{"compound": "YAuTeS", "space_group": "P3m1, no. 156", "method": "r²SCAN+rVV10", "magnetic moment [μB/atom]": 0.00}
{"compound": "ZrSi2N4", "space_group": "P21", "method": "r2SCAN meta-GGA", "volume [Å³/atom]": 11.1}
{"compound": "V₄BeC₄ (100)", "space_group": "I4/m, no. 87", "method": "DFT (PBEsol)", "surface energy [J/m2]": 2.04}
{"compound": "Ag₄PtSe₃", "space_group": "P2₁/c, no. 14", "system": "compare: mixture", "method": "DFT-LDA", "volume in LDA [Å³ per atom]": 18.55, "formation energy in LDA [eV per atom]": -0.089}
{"compound": "B2 ScIr", "space_group": "Pm-3m, no. 221", "method": "r2SCAN meta-GGA", "formation energy [eV/atom]": -1.12, "measured": "formation enthalpy -180 kJ/mol (give or take 0.031, by direct synthesis calorimetry)"}
{"compound": "La4Co3IO14", "space_group": "P1", "method": "r²SCAN+U", "largest atomic moment [μB]": 2.93, "magnetisation [T]": 0.00, "lead of parallel spins over the best other order [meV per magnetic atom]": -75}
{"compound": "CsCr2OsO6", "space_group": "P6322", "method": "r²SCAN+U", "remark": "the magnetic order is undecided", "largest atomic moment [μB]": 2.43, "magnetisation [T]": 0.00, "lead of parallel spins over the best other order [meV per magnetic atom]": -46}
{"compound": "TaRh₃Ge₃", "space_group": "Ia-3d, no. 230", "method": "r2SCAN meta-GGA", "density [g/cm³]": 10.56, "energy above competing phases [meV/atom]": 340, "cohesive energy [eV/atom]": 5.37, "states at Fermi level [per eV per atom]": 0.68}